First-principles data

orthorhombic VIr; vdW-DF3-opt2; magnetization M 0.00 μ_B/atom
monazite CePO$_4$; r2SCAN+D3; cell volume per atom 12.5 Å3/atom [experiment: volume = 12.37 Å³/atom (diffraction)]
rutile CrO$_2$ [P4$_2$/mnm]; r2SCAN+D3; a 4.393 Å; unit-cell edge length c 2.908 Å [experiment: a = 4.41 Å]
hcp Mg [P63/mmc]; r2SCANh; compression modulus 40 GPa [experiment: bulk modulus = 35.7 GPa]
antifluorite Mg2Sn [Fm-3m]; GGA-PBE; compression modulus 41 GPa [experiment: bulk modulus = 41.3 GPa (single crystal, from measured single-crystal elastic constants)]
cubic RbBH$_4$ [F$\bar{4}$3m]; MS2; polycrystalline shear modulus G 8.48 GPa; aggregate Young's modulus 21.0 GPa; ν (polycrystalline) 0.240; elastic constant C$_{11}$ 32.0 GPa; elastic constant C$_{12}$ 4.3 GPa; elastic constant C$_{13}$ 4.3 GPa
potassium tin sulfide K$_2$Sn$_2$S$_5$ [C2/c]; r2SCAN0; formation energy per atom -0.93 eV atom⁻¹
B2 TiOs [Pm-3m]; optB88-vdW; cell volume per atom 14.8 Å3/atom [experiment: volume = 14.61 Å³/atom (diffraction)]
strontium magnesium fluoride SrMgF$_4$ [P2$_1$], on the r2SCAN structure; G0W0@PBE; calculated energy band gap 11.23 eV
ScSI [Pmmn]; HSE06; calculated E$_g$^dir 2.92 eV
chalcopyrite MnGeAs$_2$; r²SCAN; formation energy per atom -0.19 eV atom⁻¹
ZrGeTe4 [Cmc21]; HSE06; cell volume per atom 30.9 Å3/atom [experiment: volume = 29.04 Å³/atom (150 K, diffraction)]
alpha-Co$_2$Si; GGA-PBEsol; a 4.807 Å; lattice parameter b 3.670 Å; unit-cell edge length c 6.973 Å [experiment: a = 4.918, b = 3.738, c = 7.109 Å (diffraction, on the paper's own axes)]
rocksalt MnO [Fm$\bar{3}$m]; LDA; site-resolved spin magnetic moment of Mn 3.84 Bohr magnetons [experiment: ordered moment = 4.8 μB (for Mn)]
lithium zinc germanide Li$_2$ZnGe [F$\bar{4}$3m]; HSE06; cell volume per atom 14.3 Å3/atom [experiment: volume = 14.28 Å³/atom (diffraction)]
chalcopyrite ZnSnP$_2$; RPBE; elastic constant C$_{33}$ 94.9 GPa; elastic constant C$_{44}$ 48.7 GPa; elastic constant C$_{66}$ 48.3 GPa